First-principles data

compound & space group & case & method & remark & result & experimental value \\
\hline
Fe$_4$Sr$_4$O$_{11}$ & Cmmm & -2% uniaxial strain along [001] & MACE-MPA-0 (machine-learned potential) & - & energy relative to the unstrained cell 3.657 meV/atom; uniaxial stress, positive in tension -4.581 GPa & - \\
GeSb$_2$Te$_4$ & - & nanosheet, -1% biaxial strain in its plane & DFT (LDA) & - & calculated smallest direct gap 0.560 eV & - \\
GaIn$_3$P$_3$Sb & Pm & +0.5% uniaxial strain along [010] & DFT-PBEsol & - & volume 26.2 Å³/atom & - \\
t-Te & - & - & DFT (r2SCAN) & - & elastic Debye temperature 139.8 K & Debye temperature = 153 K (trigonal) \\
NbVSiN & R3m & - & PET-OMat-S (machine-learned potential) & - & lowest optical phonon at the zone centre (negative if imaginary) 109.2 cm⁻¹ & - \\
Mn$_3$LiRbO$_6$ & C2 & - & r²SCAN+rVV10 & - & net magnetic moment 0.45 μB/atom & - \\
Sb2FeAlO6 & C2/m & - & DFT-PBEsol & - & density of states within about 0.2 eV of the Fermi level 0.298 states/eV per atom; spin polarisation near the Fermi level -63.22 % & - \\
Ga$_4$PAs$_2$Sb & Cm & - & LAK & - & calculated band gap 0.70 eV & - \\
ZnMgSSe & P3m1 & +1.2% biaxial strain in the (0001) plane & DFT-PBEsol & - & lowest optical phonon at the zone centre (negative if imaginary) 68.83 cm⁻¹; mean electronic relative permittivity 5.540; long-wavelength refractive index (mean over directions) 2.354 & - \\
Zn$_5$S$_4$Se & R3m & at 6 GPa & DFT-PBEsol & - & mean electron effective mass 0.17 m_e & - \\
cubic perovskite PbRbBr$_3$ & - & at 4 GPa & WC & - & calculated band gap 1.01 eV & - \\
InGaP2 & P3m1 & -4.5% biaxial strain in the (0001) plane & GFN1-xTB (tight binding) & without LO-TO splitting & highest zone-center phonon frequency 395 cm-1 & unstrained InGaP2 (alloy, F-43m): highest zone-centre phonon = 372 cm⁻¹ (infrared transmission) \\